Computed values

formula; symmetry; case; theory; remark; result; observed
KPb; P4/mmm; -; r2SCAN meta-GGA; -; density of electronic states g(E) within roughly 0.4 eV on either side of the Fermi level 0.662 states/eV per atom; -
In2AlP3; P-3m1; -; DFT (PBE); -; "a-axis length 3.810 Å; lattice constant c 9.333 Å; ρ_calc 4.947 g/cc; avg. NN distance rNN 2.654 Å; closest atom–atom distance 2.571 Å"; -
LuNi4As2(001); P42/mnm; 9.3 Å film; DFT (PBE); -; density of electronic states g(E) within roughly 0.2 eV on either side of the Fermi level 0.787 states/eV per atom; -
In3AlGaN2As3(010); Cm; 3.9 Å film; r2SCAN meta-GGA; -; electron affinity (EA) 3.57 eV; -
CsCl-type RbI; Pm-3m; (110) surface, 9.2 Å film; HSE06 hybrid DFT; -; calculated band gap 4.10 eV; bulk RbI (rocksalt, Fm-3m): band gap 6.1 eV
ZrSnS4; Imma; (110) surface, 10.2 Å film; TPSS; -; electron affinity (EA) 4.89 eV; -
arsenopyrite (iron arsenide sulfide); -; (010) slab, 14.0 Å film; SevenNet-l3i5 (machine-learned potential); -; γ_surf 1.00 J/m²; -
chalcopyrite MgSnAs2; I-42d; aluminum on the tin site, 1 in 8; DFT (PBE); -; energy of substitution 0.03 eV; -
NiPt2Pd3Si3; Amm2; -; PET-OMat-S (machine-learned potential); -; compression modulus 176 GPa; -
CdZnTe2(11-20); R3m; 8.9 Å film; RPBE; -; ionization energy 5.15 eV; -
β-trisilicon tetranitride(0001); -; 4.4 Å film; DFT (PBE); -; calculated band gap 1.26 eV; bulk Si3N4 (amorphous): band gap 5.0 eV (stoichiometric)
ScGe2SbS5; P3m1; -; PET-OMat-S (machine-learned potential); doubtful: it includes the strain energy of another functional's geometry; E_form -0.66 eV/atom; -
rutile GeO2; P42/mnm; (110) surface, 15.7 Å film; r2SCAN+D3(BJ)-ATM; -; electron affinity (EA) 5.92 eV; -
NbSSe; P63mc; nanosheet, 2 layers; PW91; doubtful; E_vac − EF 5.89 eV; -
PbPTe3; -; selenium on the phosphorus site in a sheet, 1 in 6; DFT-LDA; -; E_vac − EF 4.89 eV; -
GaAlP2(11-20); P3m1; 7.8 Å film; r2SCAN meta-GGA; doubtful: it includes the strain energy of another functional's geometry; γ_surf 0.86 J/m²; -
W5Mo; Cmmm; (010) surface, 6.8 Å film; DFT (PBE); -; "avg. NN distance rNN 2.697 Å; distance between the top and bottom atomic planes of the slab 4.366 Å; closest atom–atom distance 2.691 Å"; -
CaSn(010); Cmcm; 22.6 Å film; DFT-LDA; -; "avg. NN distance rNN 3.032 Å; distance between the top and bottom atomic planes of the slab 19.73 Å; closest atom–atom distance 2.879 Å"; -
Hf2GeSiTe2; P-4m2; neutral Si-on-Te antisite, 24-atom cell, from the pure elements; DFT (PBEsol); -; E_f 1.70 eV; -
dibismuth tritelluride (Bi2Te3); R-3m; nanosheet, 3 layers; PBE+D4; -; ionization energy 4.14 eV; Bi2Te3 (R-3m): ionisation energy 5.3 eV (photoemission threshold)
magnesium monoxide (MgO); Fm-3m; (110) slab, 10.4 Å film; DFT-LDA; doubtful: it includes the strain energy of another functional's geometry; γ_surf 2.63 J/m²; MgO (Fm-3m): mean surface energy 1 J/m² (298 K, in vacuum)
Pt2O2SeS; Pm; -; r2SCAN+rVV10; -; compression modulus 86 GPa; -
SnSiO4; Cmmm; -; B3LYP; -; "calculated maximum gap around the Fermi energy 4.317 eV; calculated HOMO-LUMO gap 4.317 eV"; -
dibasic sodium phosphate (Na2HPO4); P21; -; r2SCAN meta-GGA; -; "a-axis length 5.375 Å; unit cell dimension b 6.812 Å; lattice constant c 5.430 Å"; -